HSE06@PBE run on GaAl₂Sb₃ (Imm2), (010)-oriented surface, 19.8 Å film finished: calculated smallest direct gap = 1.520 eV
r²SCAN run on YPb₂TaO₆ (Amm2), (010)-oriented surface, 9.3 Å film finished: calculated smallest direct gap = 2.956 eV
HSE06@PBE run on Y₂HfO₅ (Cmcm), (001)-oriented surface, 16.3 Å film finished: calculated smallest direct gap = 4.689 eV
HSE06@PBE run on aluminum arsenide (AlAs), (110)-oriented surface, 18.1 Å film finished: calculated smallest direct gap = 2.204 eV [measured: bulk AlAs (F-43m): smallest direct gap = 3.1 eV (300 K, at Gamma)]
PBEsol+U run on copper(I) aluminate (CuAlO₂) (Pna2₁), (100)-oriented surface, 13.0 Å film finished: calculated smallest direct gap = 1.369 eV
HSE06 run on In₃GaN₃As (P3m1), (11-20)-oriented surface, 3.6 Å film finished: calculated smallest direct gap = 2.291 eV
HSE03 run on ordered PbTe₀.₅S₀.₅ (P4/mmm), (110)-oriented surface, 6.3 Å film finished: calculated smallest direct gap = 1.159 eV
HSE06@PBE run on ordered MoS₀.₂₅Se₁.₇₅ (Cm), ultrathin sheet, 1 layer finished: calculated smallest direct gap = 1.927 eV
HSE06@PBE run on SiSn (F-43m), (110) surface, 4.3 Å film, hydrogen-capped finished: calculated smallest direct gap = 2.669 eV
HSE06 run on PbSnO₂ (P4mm), ultrathin sheet, 3 layers finished: calculated smallest direct gap = 0.330 eV
LDA run on ordered Ga₀.₅Al₀.₅N (P3m1), (11-20)-oriented surface, 4.7 Å film finished: calculated smallest direct gap = 1.561 eV
r²SCAN+SOC run on In₂GaAl₂P₅ (R3m) finished: calculated smallest direct gap = 1.358 eV
HSE06@PBE run on SnS2 (I-42d) finished: calculated smallest direct gap = 2.853 eV [measured: SnS2 (CdI2 type, P-3m1): smallest direct gap = 2.88 eV (single crystal, forbidden direct transitions, optical absorption)]
PBE+D3 run on GeSi₂N₄ (P2₁/m), (010)-oriented surface, 7.4 Å film finished: calculated smallest direct gap = 1.017 eV
HSE06 run on Bi3SbSeTe5 (Cm), sheet, 3 layers finished: calculated smallest direct gap = 0.581 eV
HSE06@PBE run on ordered MoSe₀.₅S₁.₅ (Cm), ultrathin sheet, 1 layer finished: calculated smallest direct gap = 2.175 eV
GGA-PBE run on ordered AlP₀.₅As₀.₅ (P3m1), (11-20)-oriented surface, 11.8 Å film finished: calculated smallest direct gap = 1.679 eV
HSE06@PBE run on rock-salt strontium sulphide (Fm-3m) finished: calculated smallest direct gap = 3.996 eV [measured: smallest direct gap = 4.83 eV (NaCl type, single crystal, 2 K, direct gap at X point)]
HSE06@PBE run on orthorhombic germanium monosulfide (Pnma), ultrathin sheet, 3 layers finished: calculated smallest direct gap = 2.035 eV [measured: bulk GeS (Pnma): smallest direct gap = 1.7 eV (single crystal, 20 K, photoreflectance)]
HSE06@PBE run on rhombohedral germanium monoselenide finished: calculated smallest direct gap = 0.583 eV [measured: GeSe (Pnma): smallest direct gap = 1.15 eV (single crystal, room-temperature absorption)]
HSE06 run on TiSi3C4 (P3m1), (11-20) surface, 7.8 Å film finished: calculated smallest direct gap = 1.634 eV
WC run on vacancy-ordered double perovskite rubidium hexabromostannate (Fm-3m), (111)-oriented surface, 6.1 Å film finished: calculated smallest direct gap = 1.699 eV
HSE06 run on Ag2PdO2 (Immm) finished: calculated smallest direct gap = 2.264 eV
HSE06 run on ordered GaTe₀.₅Se₀.₅ (P-3m1) finished: calculated smallest direct gap = 1.146 eV [measured: GaTe0.5Se0.5 (alloy, monoclinic, C2/m): band gap = 1.8 eV (nanostructure, photoluminescence)]